When a neutral C-site vacancy (site 2 of 4) in monoclinic GeSi4C4Sn in Cm (relative to the pure elements, supercell of 30 atoms) is calculated with PBEsol, the E_form is 2.91 eV.
We ran PBEsol on a Mn dopant on a Co site (site 1 of 5) in orthorhombic Pt8Co5Fe3 in Amm2 (dopant: Mn, 10%) and found that its unit-cell parameter a is 2.676 angstrom, its lattice constant b is 5.353 angstrom, its lattice parameter c is 29.51 angstrom, its average bond length at the dopant site (12 nearest neighbors) is 2.662 angstrom and its ΔV/V (per-atom volumes) is 0.627 %.
When triclinic BiSbSeTe2 in P1 is calculated with HSE06, the computed largest E_g near the Fermi energy is 0.638 eV and the computed electronic gap between occupied and empty levels is 0.638 eV.
When Ba2SrZr3O9 in P-3m1 is calculated with MACE-MPA-0 (machine-learned potential), the volume per atom is 15.2 Å³ per atom.
When a neutral Si-site vacancy in thortveitite-type In2Si2O7 (relative to the pure elements, supercell of 33 atoms) is calculated with PBE, the E_form is 14.89 eV.
We ran PBE on a Mo dopant on a W site in hexagonal WN in P-6m2 (substituted fraction x = 1/18) and found that its electronic DOS in a window of about ±0.4 eV centered on the Fermi energy is 0.505 states/eV per atom.
When the (110) surface of chalcopyrite AgInSe2 in I-42d (10.7 Å film) is calculated with PBEsol+D3(BJ)-ATM, the ionisation energy is 5.60 eV.
We ran r²SCAN on a neutral W-site vacancy (site 2 of 2) in orthorhombic MoW3Si8 in Pmmm (relative to the pure elements, supercell of 24 atoms) (remark: doubtful: it includes the strain energy of another functional's geometry) and found that its E_form is 3.56 eV.
We ran PBE+D3(BJ) on a nanosheet of monoclinic PtSnS4 in C2/m (layer count 1) and found that its computed direct gap E_g,dir is 1.729 eV.
We ran PBEsol on the tetragonal CuZrTa(100) surface in I4mm (film thickness 5.8 Å) and found that its electronic DOS in a window of about ±0.2 eV centered on the Fermi energy is 1.145 states/eV per atom.
We ran GFN1-xTB (tight binding) on cubic SnGe in F-43m and found that its volume per atom is 28.3 Å³ per atom.
When a Sb dopant on a Se site in hexagonal WSeTe in P-6m2 (substituted fraction x = 1/8) is calculated with rev-vdW-DF2, the substitutional energy is 1.83 eV.
When the trigonal CrGeTe2(10-10) surface in P-3m1 (film thickness 14.4 Å) is calculated with PBE, the ⟨d_NN⟩ is 2.830 angstrom, the vertical distance between the film's topmost and bottommost nuclei is 13.37 angstrom and the min. internuclear distance is 2.744 angstrom.
Experiment gives Ti2N (P42/mnm) a density of 4.913 g/cm³ (X-ray density). When Ti2N in R-3m is calculated with PBEsol, the unit-cell parameter a is 2.992 angstrom, the lattice parameter c is 14.16 angstrom, the mass per unit volume is 4.981 g/cm^3, the ⟨d_NN⟩ is 2.057 angstrom and the min. internuclear distance is 2.057 angstrom.
Experimentally, Au2BaO4 (I41/a) has a = 6.43, c = 10.251 Å (diffraction). When tetragonal Au2BaO4 in I41/a is calculated with LDA, the unit-cell parameter a is 6.355 angstrom and the lattice parameter c is 10.20 angstrom.
We ran r²SCAN+rVV10 on a neutral W-on-Se antisite (next to 3 Mo) in WMoSe2Te2 in P3m1 (24-atom cell) and found that its mean radial displacement of the defect's first coordination shell (positive outward) is -0.160 angstrom and its displacement d_max of the most displaced host atom is 0.163 angstrom.
We ran GLLB-SC on chalcopyrite CdGeP2 in I-42d and found that its average electron effective mass is 0.10 m_0.
We ran LAK on the tetragonal SnHfO4(110) surface in I41md (film thickness 7.2 Å) and found that its ionisation energy is 8.15 eV.
We ran r²SCAN on the trigonal Mo2Nb(10-10) surface in P-3m1 (film thickness 3.9 Å) and found that its surface energy is 3.00 J m-2.
When the monoclinic Bi2Sb2S3Te3(010) surface in Cm (film thickness 6.2 Å) is calculated with HSE06 (remark: doubtful: the cell's symmetry or starting geometry may have kept it from a lower structure), the ionisation energy is 5.15 eV.
We ran PBE on substitutional Pt (site 2 of 2) in 4H-Ag in P63/mmc (dopant: Pt, 6.25%) (remark: doubtful) and found that its electronic DOS in a window of about ±0.4 eV centered on the Fermi energy is 0.301 states/eV per atom.
We ran r²SCAN on a nanosheet of rhombohedral In2MgSe4 in R-3m (layer count 1) and found that its hole eff. mass (directional harmonic avg.) is 1.151 m_0.
In the lab, PbI2 (R-3m) shows a volume of 41.84 Å³/atom (diffraction). We ran PBE+D3(BJ) on 12R-PbI2 and found that its volume per atom is 41.6 Å³ per atom.
When Hf substituting for Ti (site 1 of 2) in Ti3TaSi8 in Cm (1 in 6) is calculated with r²SCAN (remark: doubtful: it includes the strain energy of another functional's geometry), the substitutional energy is 0.11 eV.
We ran r²SCAN on Ni2Cu5 in C2/m and found that its enthalpy of formation is 0.03 eV/atom.
When the monoclinic VScB2(010) surface in P21/m (film thickness 7.6 Å) is calculated with PBE, the WF is 3.59 eV.
We ran EAM (force field) on trigonal Cu3Ni4Co3 in P3m1 and found that its incompressibility is 149 GPa.
We ran PBEsol on the (11-20) surface of In2Al3P3As2 in R3m (4.0 Å film) and found that its surface energy is 0.63 J m-2.
Experimentally, bulk Cs2O (R-3m) has a smallest direct gap of 2.2 eV (powder, 4.2 K, optical absorption). We ran HSE06@PBE on the rhombohedral Cs2O(11-20) surface in R-3m (film thickness 8.5 Å) and found that its computed direct gap E_g,dir is 1.929 eV.
We ran PBE on Co3Au in Pm-3m and found that its magnetization M is 1.31 Bohr magnetons per atom.
As measured, TiO2 (phase not stated) has an electron affinity of 4 eV. When the orthorhombic TiO2(001) surface in Pnma (film thickness 18.0 Å) is calculated with WC, the CBM depth below vacuum is 3.80 eV.
We ran LDA on hexagonal MoPBr in P63mc and found that its computed electronic band gap is 0.00 eV.